First-principles data

| Crystal | Space group | System | Method | Remark | Result | expt. |
|---|---|---|---|---|---|---|
| Ca3 Ge8 La1 | #115 | - | revTPSS | - | density of states N(E) averaged over approximately E_F ± 0.4 eV 0.321 states/eV per atom | - |
| B2 IrAl | Pm-3m | - | rev-vdW-DF2 | - | average volume per atom 13.6 A^3/atom | - |
| Al1 Pt3 Sn1 Zn3 | #38 | - | PW91 | - | density of states N(E) averaged over approximately E_F ± 0.2 eV 0.296 states/eV per atom | - |
| ordered GeS0.125Se0.875 | #8 | - | GLLB-SC | - | calculated band gap 1.39 eV | - |
| SnSiO4 | Cmmm | +1.8% shear strain between [100] and [001] | DFT (PBE) | - | E(ε) − E(0) 2.036 meV per atom; τ_shear 3.524 GPa | - |
| ordered YCI0.5Br0.5 | - | freestanding sheet, +1% uniaxial strain along a shortest lattice vector | DFT (PBE) | - | in-plane lateral strain -0.110 % | - |
| Pb2Si2CGe3 | Cmm2 | - | DFT-LDA | - | average volume per atom 21.9 A^3/atom | - |
| Cd3 Pb1 Se4 | #8 | +2.4% biaxial strain in the (100) plane | DFT-LDA | - | average in-plane stress (tensile positive) 1.568 GPa; orientationally averaged effective hole mass (harmonic average) 0.628 mₑ | - |
| TaAs | Fm-3m | - | MACE-MPA-0 (machine-learned potential) | - | average volume per atom 17.9 A^3/atom | - |
| ordered Hf0.5Zr0.5O2 | #166 | at 3 GPa | SCAN | - | electron band mass 0.92 mₑ | - |
| Ta2MoTiSi4 | Pmm2 | - | r2SCAN meta-GGA | - | average volume per atom 15.3 A^3/atom | - |
| As2 Nb1 | #139 | - | RPBE | - | density of states N(E) averaged over approximately E_F ± 0.2 eV 0.493 states/eV per atom; average electron speed at the Fermi level 7.884 10⁵ m/s | - |
| Ga2 La1 O6 Y1 | #123 | at 3 GPa | DFT (PBEsol) | doubtful | orientationally averaged effective hole mass (harmonic average) 1.458 mₑ | - |
| ordered Hf0.5Zr0.5Cr2N3 | #156 | - | rSCAN | - | net spin moment 0.85 μB/atom | - |
| Al1 B5 N6 | #189 | -1.5% uniaxial strain along [1-100] | r2SCAN meta-GGA | - | calculated minimum direct band gap 4.486 eV | - |
| hcp Ir | - | -3% biaxial strain in the (0001) plane | TPSS | - | calculated band gap 0.00 eV | unstrained Ir (phase not stated): band gap = 0 eV (metallic, no gap) |
| Co1 Ge1 Ni1 Si1 | #25 | -1% biaxial strain in the (100) plane | rev-vdW-DF2 | doubtful: it relaxed to a cell whose proportions differ from the given one's by over 8% | average volume per atom 12.3 A^3/atom | - |
| BiIn3O6 | R3 | +1% biaxial strain in the (11-20) plane | DFT (PBEsol) | - | cell length c 14.88 Å; crystal density 7.855 g cm⁻³; average nearest-neighbor distance ⟨d_NN⟩ 2.164 Å; min. O–1NN distance 2.123 Å; longest O–X distance (X = first-shell neighbor) 2.449 Å; ε_zz (z normal to the (11-20) plane) -0.991 % | - |
| Bi1 O3 Ru1 | #161 | +2% biaxial strain in the (11-20) plane | DFT (PBE) | - | density of states N(E) averaged over approximately E_F ± 0.2 eV 0.668 states/eV per atom | - |
| TaSiC2 | P3m1 | +1% biaxial strain in the (10-10) plane | SevenNet-l3i5 (machine-learned potential) | - | average volume per atom 12.5 A^3/atom | - |
| Al2 Cu1 Rh1 | #123 | at 12 GPa | DFT (PBEsol) | - | average volume per atom 12.3 A^3/atom | - |
| IrPtAl2 | P4/mmm | +2% biaxial strain in the (001) plane | DFT (PBE) | without LO-TO splitting | highest-frequency Γ mode without LO–TO splitting 377 cm-1 | - |
| Cl6 Te1 Tl2 | #225 | +2% uniaxial strain along [001], other dimensions held | PBE0@PBE | - | calculated band gap 3.70 eV | - |
| La2 O7 Zr2 | #227 | +1% uniaxial strain along [111], other dimensions held | PET-OMat-S (machine-learned potential) | - | E(ε) − E(0) 1.183 meV per atom; axial stress under uniaxial loading (tensile positive) 2.579 GPa | - |
| Cl3 Co1 Cs1 | #166 | - | MACE-MPA-0 (machine-learned potential) | not the ground state | average volume per atom 27.4 A^3/atom | Cl3 Co1 Cs1 (P63/mmc): volume = 27.09 Å³/atom (diffraction) |
| Mo1 Se1 Te1 | - | freestanding sheet | r2SCAN meta-GGA | - | orientationally averaged effective hole mass (harmonic average) 0.747 mₑ; mean 2D Young's modulus 95.46 N/m | - |
| Ga1 In2 Sb5 Sc2 | #44 | - | DFT (PBE) | - | formation enthalpy -0.21 eV atom⁻¹ | - |
| Hf1 O6 Ru1 Sr2 | #123 | at 8 GPa | DFT (PBE) | - | average volume per atom 12.8 A^3/atom | - |
| In2 Li1 Ru1 | #225 | +1.5% biaxial strain in the (110) plane | r2SCAN meta-GGA | - | density of states N(E) averaged over approximately E_F ± 0.2 eV 0.479 states/eV per atom; average electron speed at the Fermi level 6.669 10⁵ m/s | - |
| Mn1 N2 Ta1 | #187 | - | WC | not the ground state | average volume per atom 9.6 A^3/atom | - |
| Ni5 Pt1 | #10 | - | TPSS | - | density of states N(E) averaged over approximately E_F ± 0.2 eV 1.506 states/eV per atom; DOS spin polarization near E_F -73.50 %; maximum spin magnetic moment on a single atom 0.734 μB | - |
| Ge1 Sc2 Se1 Te3 | #44 | +0.8% uniaxial strain along [010] | PET-OMat-S (machine-learned potential) | - | average volume per atom 28.6 A^3/atom | - |